crystal; space group; system; functional; remark; result; lab value
ScGa2; P21/m, monoclinic; -; r2SCAN+D3(BJ); -; volume 17.9 Å^3/atom; ScGa2 (Imma): volume = 18.06 Å³/atom (diffraction)
anatase-type ZrO2; -; pressure: 12 GPa; HSE; -; relative change in volume ΔV/V0 -5.569 %; -
TiAuAl; F-43m, cubic; -; BEEF-vdW; doubtful; hole effective mass (harmonic mean over directions) 1.862 m_e; -
BiMoN3; Cmcm, orthorhombic; biaxially strained by -2% in the (001) plane; GGA-PBEsol; -; "total energy per atom referenced to zero strain 9.829 meV/atom; average of the two in-plane principal stresses (tension taken as positive) -5.926 GPa"; -
Bi4Se3STe2; Pm, monoclinic; -; rVV10; -; me* 0.12 m_e; -
stannite Cu2HgSiTe4; -; -; r²SCAN; -; calculated direct band gap 0.315 eV; -
AuSnSb2; Cmmm, orthorhombic; -; LDA; -; "mean density of states in a window of roughly ±0.2 eV centred on EF 0.448 states/eV per atom; Fermi velocity averaged over the Fermi surface 9.497 10⁵ m/s"; -
Sr2NiCuSb2; P-6m2; -2.4% biaxial strain in the (0001) plane; HSE; -; volume 25.0 Å^3/atom; -
Heusler YAu2In; Fm-3m; -; HSE; -; formation energy -0.77 eV per atom; -
Na2MnSnTe4; P-4; -; r²SCAN; doubtful: it relaxed to a cell whose proportions differ from the given one's by over 8%; bulk elastic modulus 19 GPa; -
PbMgSnHgTe4; P2/m, monoclinic; -; LDA; -; volume 28.8 Å^3/atom; -
In5GaN4As2; P1, triclinic; -; PET-OMat-S (machine-learned potential); -; "longitudinal wave speed cL in a polycrystal 4.665 km/s; transverse elastic wave velocity in the polycrystal 2.389 km/s; θD from elastic constants 299.7 K"; -
half-Heusler NaZnSb; -; -; r2SCAN+D3(BJ); -; volume 22.5 Å^3/atom; NaZnSb (P4/nmm): volume = 24.61 Å³/atom (diffraction)
Zn4Pt2GaSi; P-6m2, hexagonal; -; PET-OMAD-S (machine-learned potential); -; lowest Γ-point phonon frequency excluding acoustic modes (imaginary reported as negative) -30.28 cm^-1; -
ZrNb5; Cmmm, orthorhombic; -; vdW-DF3-opt2; -; mean density of states in a window of roughly ±0.2 eV centred on EF 1.608 states/eV per atom; -
CsLaO2; P63/mmc; -; MACE-MPA-0 (machine-learned potential); -; formation energy -2.71 eV per atom; -
Pt4SiP; R-3m, rhombohedral; -; HSE; -; volume 15.3 Å^3/atom; -
B3N2P; C222, orthorhombic; -; PET-MAD-S 1.6 (machine-learned potential); -; "lowest Γ-point phonon frequency excluding acoustic modes (imaginary reported as negative) 357.0 cm^-1; mean phonon thermal conductivity κph at a temperature of 300 K 58.02 W/m-K; average lattice thermal conductivity of the isotopically pure crystal at 300 K 60.29 W/m-K"; -
rock-salt AlAs; Fm-3m; -; WC; -; formation energy -0.24 eV per atom; AlAs (F-43m): formation enthalpy = -116.3 kJ/mol (298.15 K)
MgZn5Se2Te4; P3m1, trigonal; -; r²SCAN; -; "density 5.168 g/cm3; average nearest-neighbor distance 2.562 Å; lattice constant a 4.251 Å; c-axis lattice parameter 20.93 Å; average distance from the Mg site to its 4 nearest neighbors 2.638 Å"; -
AgMg4Zn; Cmmm, orthorhombic; -; HSE; doubtful: the cell and its end members may not have kept one structure; AgZn5–AgMg5 mixing energy (P-62m endmembers as reference) -23.43 meV/atom; -
NbInPb; Cmcm; -; GGA-PBEsol; -; formation energy 0.21 eV per atom; -
SnZrI6; R-3, rhombohedral; -; r2SCAN+D3(BJ); -; volume 39.8 Å^3/atom; -
MgHf2Pd3; P4/mmm; -; PET-OMat-S (machine-learned potential); without LO-TO splitting; highest phonon wavenumber at q = 0 (without LO–TO splitting) 242 cm^-1; -